First-principles data

Compound & Space group & System & Functional & Atomic volume [Å³ per atom] & measured \\
\hline
orthorhombic ZnSiO3 & No. 38 & - & SOGGA & 13.0 & ZnSiO3 (C2/c): volume 11.05 Å³/atom (diffraction) \\
tetragonal ZnIn2SnAs4 & No. 121 & - & r²SCAN & 26.7 & - \\
tetragonal Ti2Fe3Al & No. 123 & under uniaxial strain of +3% in the [001] direction & r²SCAN & 12.5 & - \\
cubic BeZrIrAl & No. 216 & - & PET-OMat-S (machine-learned potential) & 15.1 & - \\
trigonal Ti3Nb3C4 & No. 156 & - & HSE06 & 12.8 & - \\
tetragonal Ca3In2O6 & No. 139 & - & PET-MAD-S 1.6 (machine-learned potential) & 14.5 & - \\
rhombohedral Sb2Sc2Se3Te3 & No. 160 & under biaxial strain of -0.5% in the (0001) plane & rev-vdW-DF2 & 27.7 & - \\
V3Co & Pm-3n & -3% uniaxial strain along [001] & MEAM (force field) & 12.8 & - \\
tetragonal Nb3Ru4Ti & No. 139 & - & HISS & 15.1 & - \\
rhombohedral CsRb3Gd4Te8 & No. 166 & - & PBEsol & 37.2 & - \\
trigonal Ti3S3Se2Te & No. 156 & - & r2SCAN+D3(BJ) & 21.3 & - \\
tetragonal In3P2Sb & No. 139 & pressure: 3 GPa & optB86b-vdW & 22.6 & - \\
monoclinic Pb3Zn2CdS3Se3 & No. 8 & - & PBEsol & 27.3 & - \\
monoclinic Y2Re2CSi2 & No. 12 & pressure: 12 GPa & PBEsol & 15.7 & - \\
Sr2Ti2P2OF2 & I4/mmm & - & SevenNet-0 (machine-learned potential) & 16.5 & - \\
Zn3SeTe2 & C222 & -1.5% biaxial strain in the (001) plane & HSE06 & 23.9 & - \\
tetragonal Ag2Cu3 & No. 139 & - & PBEsol & 13.5 & - \\
cubic ZrPdAuPb & No. 216 & - & HSE06 & 19.6 & - \\
orthorhombic Sr3MnFeO7 & No. 65 & - & r²SCAN & 12.2 & - \\
rhombohedral MgLa2ZrO6 & No. 148 & - & r2SCAN+rVV10 & 13.0 & - \\
InB4P4Sb & R3m & - & PET-OMAD-S (machine-learned potential) & 15.2 & - \\
monoclinic Ti4Mo3 & No. 8 & pressure: 15 GPa & PET-MAD-S 1.6 (machine-learned potential) & 14.9 & - \\
orthorhombic BaMg5Hg2 & No. 71 & - & MACE-MPA-0 (machine-learned potential) & 26.9 & - \\
orthorhombic SrCu2O3 & No. 59 & under uniaxial strain of -1% in the [001] direction & BLYP & 14.3 & - \\